Calculations on orthorhombic ordered In0.5Ga0.5As0.25Sb0.75 (Pmm2) ((100)-plane biaxial strain: -2%) with DFT (r2SCAN) yield a calculated E_gap of 0.00 eV.
With r²SCAN-L, we obtain for Pd2CuAl3 (P-3m1) a calculated E_gap of 0.00 eV.
Calculations on orthorhombic RbO (Immm) with HSE06@PBE yield a calculated E_gap of 3.60 eV.
Calculations on hexagonal SnTe (P6_3/mmc) with hybrid DFT (HSE06) yield a calculated E_gap of 0.00 eV. Experimentally, SnTe (NaCl type, Fm-3m) has a band gap of 0.18 eV (at L).
With DD-r²SCANH, we obtain for monoclinic ordered Mg0.5Zn0.5Se0.25Te0.75 (Cm) a calculated E_gap of 2.70 eV.
With DFT (r2SCAN), we obtain for tetragonal LiO (P4_2/mnm) (+1.6% axial strain in the [100] direction) a calculated E_gap of 3.86 eV. Experimentally, unstrained LiO (P63/mmc) has an optical gap of 3.0 eV (powder, 295 K, UV/Vis diffuse reflectance).
With TASK, we obtain for orthorhombic ordered Si0.5Ge0.5 (Pmma) ((010)-plane biaxial strain: +4.5%) (remark: doubtful: so small a gap may close between the k-points) a calculated E_gap of 0.06 eV. Experiment gives Si0.5Ge0.5 (alloy, amorphous) an optical gap of 1.45 eV (film, hydrogenated a-Si,Ge:H, about 50 at.% Ge, glow discharge, Tauc plot).
Calculations on In2Ti2O7 (C2/m) (-3% biaxial strain in the (001) plane, other dimensions held) with DFT (r2SCAN) yield a calculated E_gap of 3.83 eV.
Calculations on monoclinic Pb3Sn3Se2Te4 (C2/m) with hybrid DFT (HSE06) yield a calculated E_gap of 0.47 eV.
Calculations on tetragonal ordered Hf0.25Zr0.5Ti0.25O2 (P-42m) (+1% biaxial (100) strain at constant perpendicular cell length) with RS-DDH yield a calculated E_gap of 5.37 eV.
With PBEsol+DMFT, we obtain for cubic Ti2Rh (Fd-3m) a calculated E_gap of 0.00 eV. Experimentally, Ti2Rh (phase not stated) has a band gap of 0 eV (a metal, no gap).
With r²SCAN+rVV10, we obtain for scheelite-type BaWO4 (I41/a) (+3.6% shear strain between [110] and [001]) a calculated E_gap of 5.21 eV.